First-principles data

- GaPd3Sc4 [R-3m]: DFT (r2SCAN) elastic modulus c11 172 GPa, elastic modulus c12 86.2 GPa, elastic modulus c13 77.8 GPa, elastic modulus c33 179 GPa, elastic modulus c44 40.7 GPa, elastic modulus c14 -5.3 GPa
- Pd4Au4In [I4/mmm]: DFT (r2SCAN) E_f -0.26 eV/atom
- GeLaPt [P-6m2]: DFT (r2SCAN) La-5d N(E_F) per eV per La atom 0.61, La-4f N(E_F) per eV per La atom 0.10, Pt-5d N(E_F) per eV per Pt atom 0.37, Ge-4s N(E_F) per eV per Ge atom 0.024, Ge-4p N(E_F) per eV per Ge atom 0.82
- Ga16Os7Zr6 [Fm-3m]: DFT (r2SCAN) density of states at the Fermi energy including spin-orbit interaction 0.54 per eV per atom
- C28H24CoN18 [P-1]: r²SCAN+rVV10 mean atoms-in-molecules (AIM) basin volume for Co 9.3 Å3, mean atoms-in-molecules (AIM) basin volume for C 9.4 Å3, mean atoms-in-molecules (AIM) basin volume for N 15.1 Å3, mean atoms-in-molecules (AIM) basin volume for H 5.9 Å3
- C8H13NO7 [P-1]: r²SCAN+rVV10 electric field gradient V_zz at N 2.83 ×10²¹ V/m², EFG asymmetry parameter η at the N site 0.06, magnitude of C_Q(N) 1.40 MHz, highest-frequency N NQR line 1.07 MHz
- InPtRhZn [F-43m]: DFT (r2SCAN) density of electronic states at ε_F 0.57 per eV per atom
- C2K2O4 [Pbam]: DFT (r2SCAN) hole effective mass along the b axis 1.7 m₀, hole mass along the a-axis 3.9 m₀, hole effective mass along [001] 14 m₀
- CrPd15Zn4 [P4/mmm]: DFT (r2SCAN) Cr-3d N(E_F) per eV per Cr atom 1.23, Pd-4d N(E_F) per eV per Pd atom 1.08, Zn-3d N(E_F) per eV per Zn atom 0.015
- C12H8N2O4Se [C2/c]: r²SCAN+rVV10 hole effective mass along a direction 2° from [101] 1.2 m₀, hole effective mass along the b axis 4.1 m₀, hole effective mass at 23° from the a axis 5.4 m₀
- GaIrLaN [P4/nmm]: DFT (r2SCAN) interband part of Im ε(ω) at a photon energy of 0.5 eV 116, interband part of Im ε(ω) at a photon energy of 0.75 eV 30, interband part of Im ε(ω) at a photon energy of 1 eV 9.6, interband part of Im ε(ω) at a photon energy of 1.25 eV 4.9, interband part of Im ε(ω) at a photon energy of 1.5 eV 3.2, interband part of Im ε(ω) at a photon energy of 2 eV 5.0
- GeBi2Po4 [R-3m]: r²SCAN+rVV10 volume per atom 34.1 Å³ per atom
- Ag3SrY2 [P4/mmm]: DFT (r2SCAN) volume per atom 25.5 Å³ per atom
- CuLa2O10Ti3 [I-4m2]: r²SCAN+U La 5d orbital occupancy per atom 1.1, centroid of the occupied La 5d PDOS (E_VBM = 0) -2.72 eV, La 4f orbital occupancy per atom 0.2, centroid of the occupied La 4f PDOS (E_VBM = 0) -1.66 eV, Cu 3d orbital occupancy per atom 9.2, centroid of the occupied Cu 3d PDOS (E_VBM = 0) -3.22 eV
- V5As4 [I4/m]: DFT (r2SCAN) theoretical bandgap 0.00 eV
- Zr3Mn2Ag [P4/mmm]: DFT (r2SCAN) Mn magnetic moment 3.71 μ_B
- Mg6Pd5As [Immm]: DFT (r2SCAN) density of electronic states at ε_F 0.31 per eV per atom
- Sc5Ga2Ge [I4/mcm]: DFT (r2SCAN) resistivity–mean free path product along the worst axis 33.8 ×10⁻¹⁶ Ω m², spin polarization P of the electric current 11 %
- Li2CuRhF8 [Cmmm]: r²SCAN+U ⟨q_Bader⟩(Li) 0.93 e, ⟨q_Bader⟩(Cu) 1.45 e, ⟨q_Bader⟩(Rh) 2.03 e, ⟨q_Bader⟩(F) -0.67 e
- Y6AgZn3 [P21/m]: DFT (r2SCAN) volume per atom 25.2 Å³ per atom
- AlIrO6Sn [P-31c]: hybrid DFT (HSE06) theoretical minimum vertical gap between the valence and conduction bands 1.00 eV
- Ca4Ga3Sn [Pmm2]: DFT (r2SCAN) B_0 41 GPa
- Al5C3N [P63mc]: hybrid DFT (HSE06) theoretical minimum vertical gap between the valence and conduction bands 2.45 eV, theoretical fundamental gap including spin–orbit effects 1.62 eV; vs measured: Al5C3N (alloy, P63/mmc): band gap 2.2 eV
- Be2CuNi3 [P4/mmm]: DFT (r2SCAN) resistivity–mean free path product along the worst axis 11.0 ×10⁻¹⁶ Ω m²